First-principles data

crystal & space group & system & expt. & functional & remark & result \\
\hline
KLaAl$_2$As$_2$ & Pm & - & - & PBEsol & doubtful: it includes the strain energy of another functional's geometry & E$_f$ -0.44 eV/atom \\
HfN & P63/mmc & at 5 GPa, started as NiAs type & - & PBEsol & - & DOS near E$_F$ (about ±0.2 eV) 0.368 states/eV per atom; enthalpy difference with respect to the P63/mmc structure 359.6 meV per atom \\
fluorite ZrO$_2$ & - & at 6 GPa & ZrO2 (monoclinic, P21/c) at ambient pressure: smallest direct gap = 5.3 eV (electron energy loss spectroscopy) & GW (G0W0@LDA) & - & calculated E$_g$ (direct) 5.464 eV \\
cubic InN & - & at 3 GPa & InN (P63mc) at ambient pressure: volume = 15.39 Å³/atom (diffraction) & LDA & - & V/N 15.0 A^3/atom \\
InGa$_3$O$_6$ & R3 & with the lattice vectors of InAl$_3$O$_6$ & In0.5Ga1.5O3 (alloy, monoclinic beta-Ga2O3 type (dominant), C2/m): band gap = 4.55 eV (film) & PBEsol & - & calculated E$_g$ (direct) 3.110 eV \\
NiAg & R-3m & +3% biaxial strain in the (11-20) plane & - & EAM (force field) & - & V/N 15.0 A^3/atom \\
CuScW$_2$O$_8$ & P2 & - & - & PBEsol & - & mean Sc-site bond distance (CN = 6) 2.097 Å \\
InGa5As3Sb3 & Cm & +6.75% shear strain between [100] and [010] & - & HSE03 & doubtful: the step to a band edge, which was taken from another method's bands, may not hold here & calculated bandgap 0.00 eV \\